First-principles data

zincblende MgTe, +1% (110) biaxial strain by PET-MAD-S 1.6 (machine-learned potential) => average volume per atom 34.1 Å3/atom; vs observed: unstrained MgTe (P63mc): volume 32.42 Å³/atom (diffraction)
Pu2SOCl2 (space group P-4m2, tetragonal) by r2SCAN meta-GGA => calculated bandgap energy 0.38 eV
Cs3SO4H (space group P-43m) by DFT (PBEsol) => average volume per atom 23.1 Å3/atom
RuAgF6 (space group P-31c, trigonal) by SevenNet-0 (machine-learned potential) => C44 10.40 GPa, Voigt-Reuss-Hill Poisson ratio ν_VRH 0.242, aggregate compressional wave velocity VP 2.088 km/s, transverse elastic wave velocity in the polycrystal 1.217 km/s, Debye temperature ΘD from the average sound velocity 160.6 K
ZrNbPd12Sb2 (space group I4/mmm, tetragonal) by r2SCAN meta-GGA => C33 250.2 GPa, C44 83.54 GPa, Voigt-Reuss-Hill Poisson ratio ν_VRH 0.342, aggregate compressional wave velocity VP 4.820 km/s, transverse elastic wave velocity in the polycrystal 2.360 km/s, Debye temperature ΘD from the average sound velocity 313.4 K
CdGaAlSe3Te (space group P1, triclinic) by DFT (PBEsol) => static εr 10.6
Hf3Sn5C4S2O2 (space group Pm) by MACE-MPA-0 (machine-learned potential) (remark: doubtful: it relaxed to a cell whose proportions differ from the given one's by over 8%; without LO-TO splitting) => maximum zone-center phonon frequency (no LO-TO splitting) 646 cm^-1
Ag3Cd2AsO6 (space group C2/m) by r²SCAN+D3(BJ) => average volume per atom 13.9 Å3/atom
Zn2HgP6F6 (space group C2/m, monoclinic) by rVV10 => lowest zone-center optical phonon frequency (negative if imaginary) -52.25 cm^-1
Sn6H16O4P2 (space group P-1, triclinic) by HSE06+D3 => distance from tin to the furthest atom in its first coordination sphere 1.714 Å
FePd2Ni (space group I4/mmm) by TM => D(E) averaged from about 0.2 eV below to about 0.2 eV above EF 0.917 states/eV per atom, mean Fermi velocity ⟨vF⟩ 2.709 10⁵ m/s, electron spin polarization in an energy window around EF -66.38 %, largest on-site spin moment 3.133 μ_B
TiMoP2 (space group P63/mmc) by PET-OMat-S (machine-learned potential) => average volume per atom 14.8 Å3/atom
CoPt4 (space group I4/mmm), spins alternating (110) planes by DFT (PBEsol) => magnetic moment per atom 0.00 μ_B/atom
KAlSe2 (space group I4/mcm, tetragonal), -2.4% (001) biaxial strain by HSE06+BSE => optical reflectance for 589 nm light 17.92 %, real part of the complex refractive index at 589 nm 2.468
MgZn3Hg2Te6 (space group C2), +1.6% biaxial strain in the (001) plane by HSE06 hybrid DFT => a 6.405 Å, length of lattice vector b 19.41 Å, cell parameter along the c axis 6.203 Å, calculated density 5.976 g/cm3, mean nearest-neighbour distance 2.718 Å, distance from mercury to the closest atom in its first coordination shell 2.835 Å
Fe6InSn (space group P4/mmm, tetragonal) by DFT (PBEsol) => heat of formation 0.11 eV atom⁻¹
MnRuZnGa (space group F-43m, cubic), parallel (FM) spin order by DFT (PBEsol) => a 5.947 Å, calculated density 9.193 g/cm3, mean nearest-neighbour distance 2.575 Å
Mo2IrGe2 (space group P4/mbm, tetragonal) by MACE-MPA-0 (machine-learned potential) (remark: without LO-TO splitting) => maximum zone-center phonon frequency (no LO-TO splitting) 254 cm^-1
Mn3Fe3Co2Ni2 (space group P4mm, tetragonal), -0.75% (001) biaxial strain by DFT (PBEsol) (remark: doubtful) => a 2.417 Å, cell parameter along the c axis 17.64 Å, calculated density 9.148 g/cm3, mean nearest-neighbour distance 2.417 Å, distance from nickel to the closest atom in its first coordination shell 2.417 Å, distance from nickel to the furthest atom in its first coordination sphere 2.498 Å
C2H6Hg (space group P21/c, monoclinic), +2.25% shear, axes [001] and [010] by r²SCAN+D3(BJ)-ATM => electron effective mass 0.79 m_0
CuCdGaS3 (space group Cc, monoclinic), P1-type order, 71% pairs of dissimilar atoms by r²SCAN+D3(BJ) => energy per atom referenced to the Cm atomic arrangement 1.679 meV per atom
Ga4AlBP4Sb2 (space group Cm, monoclinic) by r2SCAN meta-GGA => average volume per atom 21.2 Å3/atom
Sn5ZnSe3Te3 (space group P3m1, trigonal) by r2SCAN meta-GGA => calculated density 4.877 g/cm3, mean nearest-neighbour distance 2.825 Å, a 5.112 Å, cell parameter along the c axis 19.24 Å, mean distance between the tin site and the 4 closest atoms 2.961 Å
ordered Sn0.75Si0.25SSe (space group P2/m, monoclinic) by HSE06+D3 => distance from sulfur to the closest atom in its first coordination shell 2.303 Å, distance from sulfur to the furthest atom in its first coordination sphere 2.567 Å